- ordered GeS0.5Se0.5, 2D slab, uniaxially strained by +1% along a shortest lattice vector: DFT (PBE) calculated lowest direct band-gap energy E_dir 1.082 eV
- h-BN [P6_3/mmc], pressurized to 1 GPa: rev-vdW-DF2 calculated lowest direct band-gap energy E_dir 3.418 eV [observed: BN (hexagonal (h-BN), P63/mmc): smallest direct gap = 6.45 eV (film, doped, 300 K, photocurrent excitation spectroscopy)]
- HfZrO4 [Pc], -0.8% biaxial strain in the (001) plane: HSE06@PBE calculated lowest direct band-gap energy E_dir 6.225 eV
- AsMgNa [P4/nmm], under uniaxial strain of +1.5% in the [001] direction, other dimensions fixed: GLLB-SC calculated lowest direct band-gap energy E_dir 2.514 eV
- O5TiW [Pmma]: DFT (PBE) calculated lowest direct band-gap energy E_dir 0.863 eV
- ordered In0.5Ga0.5P [P3m1], -1.6% biaxial strain parallel to (0001): PBE+D3 calculated lowest direct band-gap energy E_dir 0.606 eV [observed: unstrained In0.5Ga0.5P (alloy, F-43m): band gap = 1.9 eV (298 K, direct, random alloy (disordered Ga/In))]
- ordered Sc0.5Al0.5N [C2/m], -1% [001] uniaxial strain: DFT (PBEsol) calculated lowest direct band-gap energy E_dir 1.583 eV
- ordered CsBr0.5Cl0.5 [P4/mmm]: DFT (PBEsol) calculated lowest direct band-gap energy E_dir 4.697 eV